DFT results

## orthorhombic ordered Cd0.5Zn0.5SnO2 [Cmmm, No. 65]
r2SCAN results
mean atomic volume: 14 Å^3/atom

## tetragonal ScPd2Co intermetallic [P4/mmm, No. 123]
PBEsol results
mean atomic volume: 14 Å^3/atom

## orthorhombic Ca4BiTe2Br [Cccm, No. 66]
HSE06 results
mean atomic volume: 32 Å^3/atom

## GeSi3O8 [P2/m]
r2SCAN results
mean atomic volume: 8 Å^3/atom

## orthorhombic Mn2Ni3Au3 intermetallic [Pmmm, No. 47]
HSE06 results
remark: doubtful
mean atomic volume: 15 Å^3/atom

## trigonal Co7Ni2Cu intermetallic [P3m1, No. 156]
PBEsol results
mean atomic volume: 10 Å^3/atom

## rhombohedral NpIr2 intermetallic [R-3m, No. 166]
PET-OMat-S (machine-learned potential) results
mean atomic volume: 18 Å^3/atom
lab value: NpIr2 (Fd-3m): volume = 17.64 Å³/atom (diffraction)

## orthorhombic InGa2BP4 [Imm2, No. 44]
HSE06 results
mean atomic volume: 19 Å^3/atom

## orthorhombic FeCo3Ni2 intermetallic [Cmmm, No. 65]
SevenNet-0 (machine-learned potential) results
mean atomic volume: 11 Å^3/atom

## monoclinic InSbF6 [C2/m, No. 12], uniaxial strain ε = +3% along [100]
PBEsol results
mean atomic volume: 18 Å^3/atom

## rhombohedral ordered Sc0.6In0.2Al0.2N [R3m, No. 160], external pressure of 6 GPa
MS2 results
mean atomic volume: 11 Å^3/atom

## rhombohedral vanadium cobalt silicide (VCo2Si3) [R3m, No. 160]
SevenNet-0 (machine-learned potential) results
mean atomic volume: 13 Å^3/atom

## Rb2LiAuH6 [I4/mmm], -1% uniaxial strain along [100]
r2SCAN results
mean atomic volume: 16 Å^3/atom

## W2VSe4Te2 [P3m1]
r2SCAN+rVV10 results
mean atomic volume: 23 Å^3/atom

## rhombohedral ordered Hg0.6Zn0.4S [R3m, No. 160], -1% (11-20) biaxial strain
MACE-MPA-0+D3(BJ) (machine-learned potential) results
mean atomic volume: 23 Å^3/atom

## triclinic C14H16N2S6 [P-1, No. 2], external pressure of 4 GPa
HSE06+D3(BJ) results
mean atomic volume: 9 Å^3/atom